{"compound": "MgZn3O4", "space_group": "Cm", "method": "PBE+D3(BJ)", "volume [Å³ per atom]": 12.1}
{"compound": "monoclinic MgCaO4", "space_group": "P2_1/c", "system": "(001) face, 7.8-Å-thick slab", "method": "MACE-MPA-0+D3(BJ) (machine-learned potential)", "surface energy [J/m²]": 0.89}
{"compound": "trigonal SnGeS4", "space_group": "P3m1", "method": "PET-OMat-S+D3(BJ) (machine-learned potential)", "formation energy [eV per atom]": -0.43}
{"compound": "cubic MnKCsH6", "space_group": "F-43m", "system": "(110) face, 6.0-Å-thick slab", "method": "DFT-PBE", "magnetic moment [μB per atom]": 0.33}
{"compound": "rhombohedral RuSc2LaO6", "space_group": "R3", "system": "Zr replacing Sc (Zr(Sc)) (site 2 of 2), 25% Zr substitution", "method": "HSEsol", "calculated widest gap near the Fermi level [eV]": 1.486, "calculated gap between filled and empty levels [eV]": 0.781, "net spin moment of the cell [μB]": 1, "largest spin moment on one atom [μB]": 0.856}
{"compound": "trigonal Mo3WSe3Te5", "space_group": "P3m1", "system": "neutral Se vacancy defect (v(Se)) (site 3 of 3), supercell of 36 atoms", "method": "r2SCAN+rVV10", "calculated gap between filled and empty levels [eV]": 0.000}
{"compound": "sellaite (MgF2)", "method": "HSE06@PBE", "calculated widest gap near the Fermi level [eV]": 9.374, "calculated gap between filled and empty levels [eV]": 9.374, "experimental value": "band gap = 12.4 eV (reflectance)"}
{"compound": "hexagonal TiB2", "system": "neutral Ti vacancy defect (v(Ti)), supercell of 24 atoms", "method": "DFT-r2SCAN", "density of states within about 0.4 eV of the Fermi level [states/eV per atom]": 0.177}